Simulation summary

formula & space group & functional & result & measured \\
\hline
GaNaSeTe & P4mm & MACE-MPA-0 (machine-learned potential) & volume 24.2 Å³ per atom & - \\
FeMnB2 & P2_1/m & LAK & net moment 1.09 μB per atom & FeMnB2 (alloy, Pnma): saturation moment per atom = 0.6816 μB (magnetometry) \\
SnAs2S2Te2 & I-4m2 & PET-MAD-S 1.6 (machine-learned potential) & volume 25.3 Å³ per atom & - \\
AlGaIn2S6 & P-6m2 & PBEsol & elastic Debye temperature 327.1 K & - \\